Computed values

zinc tantalate [C2/m, monoclinic]
functional: PBEsol
average volume per atom: 12 Å³ per atom
lab value: ZnTa2O6 (Pbcn): volume 11.32 Å³/atom (diffraction)

ZnTi₄N₃ [P6₃/mmc, hexagonal]
functional: r2SCAN-L
density of electronic states g(E) within roughly 0.4 eV on either side of the Fermi level: 0.477 states/eV per atom

Ga₃NPSb [P3m1, trigonal], (112̄0) facet, thickness t = 5.6 Å
functional: LDA
calculated E_gap: 0.4 eV

InSb2Te4, sheet
functional: HSE06
vacuum work function: 4.6 eV

AgAu₅Sb [P4/mmm, tetragonal], neutral antimony monovacancy, supercell of 28 atoms
functional: TM
density of electronic states g(E) within roughly 0.4 eV on either side of the Fermi level: 0.370 states/eV per atom

Ag₃RuSc₄ [P4/mmm, tetragonal]
functional: r²SCAN
formation energy from the elements: -0.4 eV per atom

CuTa₃ [Pm3̄n, cubic], niobium at the tantalum position, sublattice concentration 1/24
functional: r²SCAN
density of electronic states g(E) within roughly 0.4 eV on either side of the Fermi level: 1.098 states/eV per atom

NiVGe [P2₁/m, monoclinic], (010) facet, thickness t = 12.1 Å
functional: PBEsol
vacuum work function: 4.7 eV

CuLaO₃ [Pbcm, orthorhombic], (010) facet, thickness t = 19.0 Å
functional: HSE06
calculated direct band gap: 2.289 eV

Si₄C₃Sn [R3m, rhombohedral]
functional: PBEsol
density of electronic states g(E) within roughly 0.2 eV on either side of the Fermi level: 0.136 states/eV per atom
Hill-averaged shear modulus G_H: 77.04 GPa
E_VRH: 196.0 GPa
elastic constant C11: 244.5 GPa
elastic constant C12: 59.19 GPa
elastic constant C13: 91.46 GPa

Al₃Cu₇ [C2/m, monoclinic], (110) facet, thickness t = 7.1 Å
functional: r²SCAN
density of electronic states g(E) within roughly 0.2 eV on either side of the Fermi level: 0.266 states/eV per atom

VTlCs₂F₆, (110)-cut slab, film thickness ~13 Å
functional: HSE06
net spin moment: 0.2 μ_B/atom